YPt5Al2 (I4/mmm): calculated and measured properties

Lattice constant a: calculated: r²SCAN 4.092 Å; GGA-PBEsol 4.071 Å | lab: 4.075 Å (polycrystal, Guinier powder X-ray diffraction)
Lattice constant c: calculated: r²SCAN 15.09 Å; GGA-PBEsol 14.99 Å | lab: 14.948 Å (polycrystal, Guinier powder X-ray diffraction)